When a silver-on-zinc substitution in ZnSnAsSb (space group #24) (1 of 10 replaced) is calculated with DFT (r2SCAN), the lattice constant a is 6.093 Å, the lattice constant b is 6.093 Å, the lattice constant c is 12.25 Å, the mean distance from the doped site to its 4 nearest neighbours is 2.627 Å and the change in volume per atom is 0.147 %.
When Mg$_{2}$CdZnSe$_{4}$ (space group #156) is calculated with hybrid DFT (HSE06), the lattice constant a is 4.201 Å, the lattice constant c is 13.72 Å, the density is 4.293 g/cm³, the mean distance to the nearest neighbour is 2.548 Å and the shortest distance between two atoms is 2.473 Å.
As measured, PbBiVO5 (P-1) has a = 5.609, b = 7.111, c = 7.298 Å (298 K, X-ray and neutron diffraction, on the paper's own axes). We ran hybrid DFT (HSE06) on α-PbBiVO$_{5}$ and found that its lattice constant a is 6.124 Å, its lattice constant b is 7.186 Å and its lattice constant c is 7.204 Å.
When Sr$_{2}$ZrTiO$_{6}$ (space group #12) is calculated with DFT (r2SCAN), the lattice constant a is 9.801 Å, the lattice constant b is 5.670 Å and the lattice constant c is 5.700 Å.
We ran r2SCAN+D3(BJ) on a chlorine-on-sulfur substitution (site 1 of 4) in ordered PtS$_{1.6}$Se$_{0.4}$ (space group #164) (1 of 24 replaced) and found that its lattice constant a is 3.588 Å, its lattice constant c is 25.78 Å, its mean distance from the doped site to its 3 nearest neighbours is 2.561 Å and its change in volume per atom is 0.600 %.
When Ag$_{5}$Al$_{7}$ (space group #10) is calculated with DFT (r2SCAN), the lattice constant a is 5.773 Å, the lattice constant b is 3.961 Å and the lattice constant c is 9.065 Å.
We ran hybrid DFT (HSE06) on SrBi$_{2}$S$_{4}$ (space group #63) and found that its lattice constant a is 4.025 Å, its lattice constant b is 13.32 Å and its lattice constant c is 13.67 Å.
When Ti$_{2}$SnPtSe$_{8}$ (space group #12) is calculated with HSE06+D3, the lattice constant a is 14.19 Å, the lattice constant b is 3.640 Å, the lattice constant c is 12.34 Å, the density is 6.216 g/cm³, the mean distance to the nearest neighbour is 2.548 Å and the β of the conventional cell is 119.1 °.
We ran hybrid DFT (HSE06) on ordered Ga$_{0.5}$Al$_{0.5}$N (space group #33) and found that its lattice constant a is 5.443 Å, its lattice constant b is 6.281 Å, its lattice constant c is 5.085 Å, its density is 4.765 g/cm³, its mean distance to the nearest neighbour is 1.900 Å and its shortest distance between two atoms is 1.883 Å.
We ran DFT (r2SCAN) on Zr$_{3}$CoNi$_{2}$Al$_{3}$ (space group #189) and found that its lattice constant a is 6.813 Å, its lattice constant c is 3.530 Å, its density is 6.213 g/cm³, its mean distance to the nearest neighbour is 2.569 Å and its shortest distance between two atoms is 2.436 Å.
As measured, RbCuC2 (P42/mmc) has a = 4.926, c = 8.285 Å (diffraction). We ran DFT (r2SCAN) on RbCuC$_{2}$ (space group #131) and found that its lattice constant a is 4.892 Å and its lattice constant c is 8.334 Å.
When a gallium-on-zinc substitution in ZnSnSi$_{2}$O$_{7}$ (space group #15) (1 of 4 replaced) is calculated with hybrid DFT (HSE06), the lattice constant a is 6.540 Å, the lattice constant b is 8.358 Å, the lattice constant c is 9.368 Å, the mean distance from the doped site to its 6 nearest neighbours is 1.998 Å and the change in volume per atom is 0.398 %.
In the lab, ZnTiO3 (R-3) shows a density of 5.16 g/cm³. We ran hybrid DFT (HSE06) on zinc metatitanate (space group #36) and found that its lattice constant a is 3.014 Å, its lattice constant b is 13.73 Å, its lattice constant c is 5.093 Å, its density is 5.082 g/cm³, its mean distance to the nearest neighbour is 1.887 Å and its shortest distance between two atoms is 1.831 Å.
When WMo2VSe8 (space group Pmm2) is calculated with r2SCAN+rVV10, the lattice constant a is 3.307 Å, the lattice constant b is 12.92 Å and the lattice constant c is 5.743 Å.
When InGaWO6 (space group P-421m) is calculated with hybrid DFT (HSE06), the lattice constant a is 4.689 Å, the lattice constant c is 9.230 Å, the density is 7.600 g/cm³, the mean distance to the nearest neighbour is 1.934 Å and the shortest distance between two atoms is 1.891 Å.
We ran DFT (r2SCAN) on a tungsten-on-titanium substitution (site 3 of 3) in Ti$_{5}$RhPd$_{4}$ (space group #123) (1 of 20 replaced) and found that its lattice constant a is 2.827 Å, its lattice constant c is 19.01 Å, its mean distance from the doped site to its 12 nearest neighbours is 2.778 Å and its change in volume per atom is -0.256 %.
We ran DFT (r2SCAN) on a palladium-on-nickel substitution in Pt$_{2}$Ni$_{2}$GeSi (space group #99) (1 of 8 replaced) and found that its lattice constant a is 3.613 Å, its lattice constant c is 6.138 Å, its mean distance from the doped site to its 12 nearest neighbours is 2.638 Å and its change in volume per atom is 1.854 %.
When a niobium-on-silicon substitution in high-pressure clinoenstatite (magnesium metasilicate) (1 of 8 replaced) is calculated with hybrid DFT (HSE06), the lattice constant a is 9.546 Å, the lattice constant b is 8.892 Å, the lattice constant c is 5.087 Å, the mean distance from the doped site to its 4 nearest neighbours is 1.925 Å and the change in volume per atom is 3.184 %.
As measured, CdSiP2 (I-42d) has a = 5.678, c = 10.431 Å (chalcopyrite, 298 K) and a density of 4 g/cm³ (chalcopyrite). We ran hybrid DFT (HSE06) on cadmium silicon phosphide (space group #122) and found that its lattice constant a is 5.694 Å, its lattice constant c is 10.49 Å, its density is 3.956 g/cm³, its mean distance to the nearest neighbour is 2.333 Å and its shortest distance between two atoms is 2.255 Å.
We ran DFT (r2SCAN) on LuPt5P (space group P4/mmm) and found that its lattice constant a is 4.002 Å, its lattice constant c is 7.030 Å, its density is 17.43 g/cm³, its mean distance to the nearest neighbour is 2.563 Å and its mean distance from P to its 8 nearest neighbours is 2.457 Å.
We ran r2SCAN+D3(BJ) on a lead-on-thallium substitution in SrTl$_{2}$O$_{2}$ (space group #166) (1 of 14 replaced) and found that its lattice constant a is 3.594 Å, its mean distance from the doped site to its 3 nearest neighbours is 2.303 Å and its change in volume per atom is -0.143 %.
When La$_{2}$Pd$_{4}$AuSb$_{3}$ (space group #21) is calculated with DFT (r2SCAN), the lattice constant a is 6.486 Å, the lattice constant b is 6.538 Å and the lattice constant c is 10.55 Å.
When In$_{3}$Ga$_{3}$As$_{2}$Sb$_{4}$ (space group #21) is calculated with DFT (r2SCAN), the lattice constant a is 3.146 Å, the lattice constant b is 23.26 Å, the lattice constant c is 7.851 Å, the density is 6.883 g/cm³, the mean distance to the nearest neighbour is 2.772 Å and the mean distance from In to its 6 nearest neighbours is 3.040 Å.
We ran DFT (PBEsol) on Ti substituting for Hf in HfFe4Pt (space group F-43m) (1 in 4) (remark: doubtful) and found that its lattice constant a is 6.720 Å, its mean distance from the doped site to its 16 nearest neighbours is 2.794 Å and its change in volume per atom is -1.442 %.
When ordered HfS$_{0.2}$Se$_{1.8}$ (space group #1) is calculated with r2SCAN+D3(BJ), the lattice constant a is 3.740 Å, the lattice constant b is 6.178 Å and the lattice constant c is 16.24 Å.
When Y$_{4}$RuIr$_{2}$ (space group #166) is calculated with DFT (r2SCAN), the lattice constant a is 4.804 Å and the lattice constant c is 23.46 Å.
We ran DFT (r2SCAN) on a beryllium-on-aluminum substitution (next to 4 As) in Ga$_{2}$Al$_{4}$As$_{5}$Sb (space group #146) (1 of 16 replaced) and found that its lattice constant a is 7.001 Å, its lattice constant c is 20.00 Å, its mean distance from the doped site to its 4 nearest neighbours is 2.338 Å and its change in volume per atom is -1.097 %.
We ran DFT (r2SCAN) on a tungsten-on-aluminum substitution in L21 Co$_{2}$FeAl (1 of 8 replaced) and found that its lattice constant a is 5.696 Å, its mean distance from the doped site to its 8 nearest neighbours is 2.459 Å and its change in volume per atom is 1.958 %.
When PtV2Se6 (space group C2/m) is calculated with r2SCAN+D3(BJ), the lattice constant a is 13.03 Å, the lattice constant b is 3.495 Å and the lattice constant c is 8.422 Å.
We ran DFT (r2SCAN) on Au substituting for Co in LaCo (space group R-3m) (1 in 14) and found that its lattice constant a is 4.031 Å, its lattice constant c is 22.40 Å, its mean distance from the doped site to its 3 nearest neighbours is 2.539 Å and its change in volume per atom is 2.262 %.
We ran DFT (r2SCAN) on ordered Ge$_{0.125}$Si$_{0.875}$ (space group #51) and found that its lattice constant a is 3.865 Å, its lattice constant b is 7.738 Å and its lattice constant c is 10.92 Å.
When an indium-on-titanium substitution in HfTiS$_{2}$Se$_{2}$ (space group #10) (1 of 4 replaced) is calculated with r2SCAN+D3(BJ), the lattice constant a is 5.930 Å, the lattice constant b is 3.635 Å, the lattice constant c is 6.241 Å, the mean distance from the doped site to its 6 nearest neighbours is 2.664 Å and the change in volume per atom is 1.578 %.